Simulation summary

PBEsol+D3(BJ) run on Cu (1 1 1) surface, 22.7 Å thick film finished: calculated E_g = 0.0 eV [experiment: bulk Cu (Fm-3m): band gap 0 eV (a metal, no gap)]
DFT-PBE run on monoclinic ScIn2AlO6 (#8) finished: calculated E_g = 2.6 eV
HSE06@PBE run on ferroelectric LiNbO3 (R3c) finished: calculated E_g = 5.5 eV [experiment: band gap 4.0 eV (approximate value)]
DFT-PBEsol run on orthorhombic HfMoSi (1 0 0) surface (#62), 13.8 Å thick film finished: calculated E_g = 0.0 eV
DFT-PBEsol run on cubic Co (3 1 1) surface (#225), 10.4 Å thick film finished: calculated E_g = 0.0 eV [experiment: bulk Co (A1, Fm-3m): band gap 0 eV (metallic, no gap)]
SCAN run on rock salt PbSe (0 0 1) surface (#225), 12.4 Å thick film finished: calculated E_g = 1.2 eV [experiment: bulk PbSe (Fm-3m): band gap 0.26 eV (295 K, optical absorption edge)]
DFT-PBE run on LaNi2P2 (I4/mmm), (100) surface, 6.0 Å film finished: calculated E_g = 0.0 eV [experiment: bulk LaNi2P2 (I4/mmm): band gap 0 eV (metallic, no gap)]
DFT (r2SCAN) run on monoclinic InGa3PAs3 (#6) finished: calculated E_g = 0.8 eV